tetragonal BiScO$_4$ [I4$_1$md] by HSE06 => calculated minimum vertical gap between the valence and conduction bands 1.36 eV
hexagonal Ba$_3$Mg$_3$CuHg$_2$ [P$\bar{6}$2m] by PBEsol, Reuss's bound at 300 K => PBEsol-calculated K$_{Reuss}$ at 300 K 25.7 GPa
orthorhombic Cs$_2$TeS$_2$ [Cmc2$_1$] by r2SCAN+rVV10 => net magnetic moment μ 0.00 μB/atom
ThP [Fm-3m] by r²SCAN => volumetric mass density 8.64 g cm⁻³, energy above the convex hull of competing phases -310 meV per atom, E$_{coh}$ per atom 6.40 eV atom⁻¹, electronic density of states at the Fermi level N(E$_F$) 0.60 per eV per atom [measured: density = 8.813 g/cm³ (X-ray), cohesive energy = 1270 kJ/mol (heats of formation)]
Zn2ZrO4 [R-3m] by r2SCAN+rVV10 => volume per atom 11.4 Å³/atom
tetragonal BaHg$_2$Tl$_2$ [P4/nmm], wavelength: 532, thickness: 10 by PBEsol, from the optical spectrum => intraband plasma energy ħω_p 4.68 eV
HgGe6Si12N24 [P-6] by r²SCAN => volume per atom 10.9 Å³/atom
tetragonal K$_2$NbSbO$_6$ [I4/mmm] by r²SCAN (remark: without LO-TO splitting) => highest phonon wavenumber at q = 0 (without LO–TO splitting) 862 cm⁻¹
RhB [P63/mmc] by r²SCAN => inverse absorption coefficient α⁻¹ at 30.4 nm from time-dependent density functional theory 12.9 nm, inverse absorption coefficient α⁻¹ at 58.4 nm from time-dependent density functional theory 5.7 nm, R(30.4 nm) from TDDFT 1.82 %, R(58.4 nm) from TDDFT 26.7 %
rhombohedral SrCu$_2$Ga [R$\bar{3}$m] by phonons alone in PBEsol, at 300 K => 300 K mean free path of conduction electrons 8.9 nm
trigonal Nb$_2$S$_2$BrCl [P3m1] by vdW-DF-cx => volume per atom 19.7 Å³/atom
cubic LiScCoSn [F$\bar{4}$3m] by r²SCAN => net magnetic moment μ 0.00 μB/atom
BiCr3S6 [C2/m] by r2SCAN+rVV10, averaged at 300 K => mean hole effective mass m$_h$* 0.68 m_0
rhombohedral Cs$_2$BiReO$_6$ [R3m] by HSE06 => calculated minimum vertical gap between the valence and conduction bands 3.46 eV
orthorhombic iodine(III) fluoride [Cmcm] by r2SCAN+rVV10 => ΔE$_f$ -1.45 eV atom⁻¹
triclinic LiCu$_5$Be(BF$_4$)F$_{12}$ [P$\bar{1}$] by r2SCAN+rVV10 (remark: the magnetic order is undecided) => maximum atomic magnetic moment μ$_{max}$ 0.76 Bohr magnetons, magnetization 0.04 T, FM stabilisation energy against the most favourable competing order -17 meV per magnetic atom
trigonal NaLiZn$_2$Bi$_2$ [P$\bar{3}$m1] by r²SCAN => ΔE$_f$ -0.28 eV atom⁻¹
tetragonal thallous perrhenate by r²SCAN => volume per atom 18.2 Å³/atom [measured: TlReO4 (P21/c): volume = 18.22 Å³/atom (diffraction)]
trigonal BiAuTe [P3m1] by r2SCAN+D4 => volume per atom 26.9 Å³/atom
cubic CaPb$_3$F$_8$ [Pm$\bar{3}$m] by r²SCAN => high-frequency dielectric constant ε$_∞$ (r2SCAN) 2.96
trigonal YAl$_2$C$_2$ [P$\bar{3}$m1] by r²SCAN => α$_V$/3 at 300 K (r2SCAN, full QHA) 7.6 ×10⁻⁶ K⁻¹, degree of cancellation of the positive thermal expansivity contribution by negative-γ phonon modes at T = 300 K (r2SCAN meta-GGA) 0.0 %
ferroelectric lithium metaniobate [R3c], temperature: 300, grain: 20 by r²SCAN => τ$_{4ph}$⁻¹/τ$_{tot}$⁻¹ for heat-carrying modes (r2SCAN-BTE, T = 300 K) 7 %, phonon mean-free-path at a normalised accumulated thermal conductivity of 0.5 at 300 K (Peierls–Boltzmann equation, r²SCAN) 13.3 nm
Zn2P3Cl [C2/c] by r2SCAN+rVV10 => net magnetic moment μ 0.00 μB/atom
hexagonal NaTaTe$_2$ [P6$_3$/mmc] by r2SCAN+rVV10 => ΔE$_f$ -0.63 eV atom⁻¹